Computed values

At the PBEsol level, CaIrO3-type gallium(III) oxide (Cmcm, #63) shows a mean atomic volume of 9.3 Å^3/atom. As measured, Ga2O3 (C2/m) has a volume of 10.44 Å³/atom (273 K, diffraction).
At the PET-OMat-S (machine-learned potential) level, ordered PbS0.5Se0.5 (R-3m, #166) (at 3 GPa) shows a mean atomic volume of 27.0 Å^3/atom.
At the PBEsol level, molybdenum phosphide (P63/mmc, #194) shows a mean atomic volume of 14.2 Å^3/atom. In the lab, MoP (P-6m2) shows a volume of 14.35 Å³/atom (diffraction).
According to LDA, beta-tin(II) telluride has a mean atomic volume of 30.7 Å^3/atom. Experiment gives SnTe (Fm-3m) a volume of 31.11 Å³/atom (diffraction).
According to LDA, SiSb2 (Pa-3) has a mean atomic volume of 23.7 Å^3/atom.
According to PBE+D3(BJ), PtSO (R3m, #160) has a mean atomic volume of 16.8 Å^3/atom.
According to PBE+D3(BJ), MgBe3O4 (P3m1, #156) has a mean atomic volume of 8.1 Å^3/atom.
According to r2SCAN, wurtzite boron phosphide (P63mc, #186) has a mean atomic volume of 11.7 Å^3/atom. When BP (F-43m) is measured, the volume is 11.77 Å³/atom (diffraction).
According to r2SCAN, FePdNi6 (P4/mmm) has a mean atomic volume of 11.3 Å^3/atom.
According to LDA, SbPbS2 (P63/mmc, #194) has a mean atomic volume of 25.6 Å^3/atom.
At the SevenNet-l3i5 (machine-learned potential) level, SrPbZrTiO6 (Pm, #6) shows a mean atomic volume of 14.1 Å^3/atom.
According to LDA, Ge2Ga2Se5 (P-3m1) has a mean atomic volume of 20.8 Å^3/atom.
According to PBEsol, IrNi3Ge2Si2 (Pm) (+2% biaxial strain in the (001) plane) has a mean atomic volume of 13.3 Å^3/atom.
At the PBEsol level, CsLaCl4 (R-3m) (at 1.5 GPa) shows a mean atomic volume of 30.8 Å^3/atom.
According to LDA, ordered CdS0.5Te0.5 (P3m1, #156) (+3% biaxial strain in the (0001) plane) has a mean atomic volume of 29.8 Å^3/atom.
According to PBEsol, ErAgSn (F-43m, #216) has a mean atomic volume of 24.8 Å^3/atom.
At the PET-OMat-S (machine-learned potential) level, CoIn2TiO6 (P-6m2, #187) shows a mean atomic volume of 12.4 Å^3/atom.
According to PET-MAD-S 1.6+D3(BJ) (machine-learned potential), LuAl3O6 (R3, #146) (-1.6% uniaxial strain along [1-100]) has a mean atomic volume of 9.4 Å^3/atom.
According to PBEsol, MoCr3 (Cmmm) (+1% uniaxial strain along [010]) has a mean atomic volume of 12.3 Å^3/atom.
According to r2SCAN, barium iron niobate (P4/mmm, #123) (remark: not the ground state) has a mean atomic volume of 13.5 Å^3/atom.
According to GFN1-xTB (tight binding), zinc-blende Si0.5Ge0.5 has a mean atomic volume of 23.1 Å^3/atom.
At the rev-vdW-DF2 level, AlBN2 (P3m1, #156) (at 4 GPa) shows a mean atomic volume of 7.7 Å^3/atom.
According to MACE-MPA-0 (machine-learned potential), CuInC2O6 (R-3) has a mean atomic volume of 11.1 Å^3/atom.
At the PBE+D3(BJ) level, lanthanum oxyiodide (P4/nmm, #129) shows a mean atomic volume of 25.7 Å^3/atom. When it is measured, the volume is 26.12 Å³/atom (diffraction).